First-principles data

PBEsol run on hexagonal zirconium nitride ZrN (P6_3/mmc, hexagonal) finished: DOS near E_F (about ±0.2 eV) = 0.372 states/eV per atom
r2SCAN run on tetragonal strontium hafnium titanium oxide Sr2HfTiO6 (P4/mmm, tetragonal) (remark: doubtful) finished: reciprocal of the direction-averaged inverse hole effective mass = 1.237 m0
revTPSS run on rutile SnO2 (P4_2/mnm, tetragonal) finished: V/N = 12.5 Å3/atom; vs experiment: volume = 11.97 Å³/atom (diffraction)
PW91 run on D022 Ni3Ta (I4/mmm, tetragonal) finished: DOS near E_F (about ±0.2 eV) = 0.369 states/eV per atom, Fermi-surface average of v_F = 4.438 10⁵ m/s
LAK run on tetragonal intermetallic Pt6GaPb (P4/mmm, tetragonal) finished: DOS near E_F (about ±0.2 eV) = 0.481 states/eV per atom
PBE run on Zn2SSe (P-4m2), +2.4% uniaxial strain along [001] finished: static k value = 10.3
PET-OMat-S (machine-learned potential) run on hexagonal-diamond Ge (P63/mmc) (remark: without LO-TO splitting) finished: maximum zone-center phonon frequency (no LO-TO splitting) = 277 cm-1; vs experiment: highest zone-centre phonon = 299 cm⁻¹ (4-layer polytype, powder, Raman)
PBEsol run on Ca2MgZn3O6 (R3) (remark: doubtful) finished: reciprocal of the direction-averaged inverse hole effective mass = 0.869 m0
HSE06@PBE run on orthorhombic lanthanum yttrium aluminum oxide LaYAl2O6 (Imm2, orthorhombic), +5.4% shear strain between [001] and [100] finished: computed smallest valence-to-conduction band gap at the same k-point = 6.136 eV
PBE run on trigonal TaV2Si3C6 (P3m1, trigonal) finished: computed electronic band gap = 0.00 eV
PBE run on monoclinic TaSbO (C2/m, monoclinic) finished: computed electronic band gap = 0.00 eV
LDA run on InBNP (P-6m2) (remark: without LO-TO splitting) finished: maximum zone-center phonon frequency (no LO-TO splitting) = 488 cm-1
PBE run on orthorhombic intermetallic PtCu2Al (Cmmm, orthorhombic) finished: DOS near E_F (about ±0.2 eV) = 0.379 states/eV per atom, Fermi-surface average of v_F = 6.544 10⁵ m/s
PBE run on tetragonal LaZnSbS (P4/nmm, tetragonal), -3% biaxial strain in the (100) plane finished: V/N = 25.1 Å3/atom
RPBE run on rhombohedral barium aluminum hafnium oxide BaAl2HfO6 (R32, rhombohedral) finished: computed smallest valence-to-conduction band gap at the same k-point = 3.251 eV
PBEsol run on Fe2Ni3 (R-3m), +0.75% biaxial strain in the (0001) plane finished: ε_zz (z normal to the (0001) plane) = -0.421 %
PBE run on HfSnS2Te2, two-dimensional crystal, +1.5% uniaxial strain in its plane, at right angles to a shortest lattice vector finished: DOS near E_F (about ±0.2 eV) = 0.252 states/eV per atom
revPBE+D3(BJ) run on In2GaAlS6 (P-6m2), at 1 GPa finished: electron effective mass = 0.11 m0
WC run on cubic aluminum fluoride AlF3 (Pm-3m, cubic), -2% biaxial strain in the (001) plane finished: E_strain = 10.80 meV/atom, average in-plane normal stress (+ tensile, − compressive) = -7.696 GPa
PBEsol run on monoclinic GeSi3O8 (P2/m, monoclinic), -1% biaxial strain in the (010) plane finished: reciprocal of the direction-averaged inverse hole effective mass = 1.219 m0, E_strain = 2.562 meV/atom, average in-plane normal stress (+ tensile, − compressive) = -5.085 GPa
PBEsol run on orthorhombic intermetallic MgHf2Zr (Pmm2, orthorhombic) finished: V/N = 21.5 Å3/atom
SCAN run on tetragonal perovskite PbTiO3, -0.5% biaxial strain in the (001) plane finished: computed electronic band gap = 2.15 eV
PET-MAD-S 1.6 (machine-learned potential) run on cubic strontium titanium niobium oxide Sr2TiNbO6 (Fm-3m, cubic), +1.5% uniaxial strain along [110], other dimensions held finished: E_strain = 2.644 meV/atom, σ (uniaxial, tension positive) = 4.412 GPa
PBE0@PBE run on hexagonal magnesium selenide MgSe (P6_3mc, hexagonal), on the lattice of MgS finished: computed smallest valence-to-conduction band gap at the same k-point = 4.886 eV; vs experiment: unstrained MgSe (zinc blende, F-43m): band gap = 4.05 eV (300 K)
PBE run on trigonal TiSiCSn (P3m1, trigonal) finished: density = 4.772 g/cm³, mean nearest-neighbor separation = 2.105 Å, cell parameter a = 3.314 Å, length of lattice vector c = 7.562 Å, Ti-site bond length averaged over the 4 nearest neighbours = 2.731 Å
optB86b-vdW run on monoclinic osmium mercury silicide Os4Hg3Si3 (C2/m, monoclinic) (remark: doubtful: it includes the strain energy of another functional's geometry) finished: formation energy per atom = 0.22 eV per atom
PBE run on Pb2TiSnO6 (Pmm2) finished: V/N = 13.8 Å3/atom
SCAN run on orthorhombic In3Al3P3Sb2As (Amm2, orthorhombic) (remark: doubtful: it includes the strain energy of another functional's geometry) finished: ΔE relative to the Pmm2 configuration = -7.153 meV/atom
PET-OMat-S (machine-learned potential) run on rhombohedral V5C2N3 (R-3m, rhombohedral) finished: formation energy per atom = -0.81 eV per atom
RPBE run on trigonal hafnium zirconium nitride HfZr3N4 (P-3m1, trigonal), P-3m1 order with 25% unlike pairs finished: V/N = 12.3 Å3/atom
RPBE run on BaSrNb4O12 (P2/m) (remark: doubtful: it includes the strain energy of another functional's geometry) finished: formation energy per atom = -2.72 eV per atom
PBE run on orthorhombic intermetallic CdZnBi4 (F222, orthorhombic) finished: density = 8.325 g/cm³, mean nearest-neighbor separation = 2.890 Å, cell parameter a = 5.167 Å, unit-cell edge length b = 12.37 Å, length of lattice vector c = 12.65 Å, Bi-site bond length averaged over the 4 nearest neighbours = 3.010 Å